crystal	symmetry	theory	theoretical minimum vertical gap between the valence and conduction bands [eV]	theoretical E_g (with SOC) [eV]	lab value
Zn3Ta2O8	C2/c	HSE06	5.46	5.46	band gap 4.5 eV (powder, UV-Vis diffuse reflectance)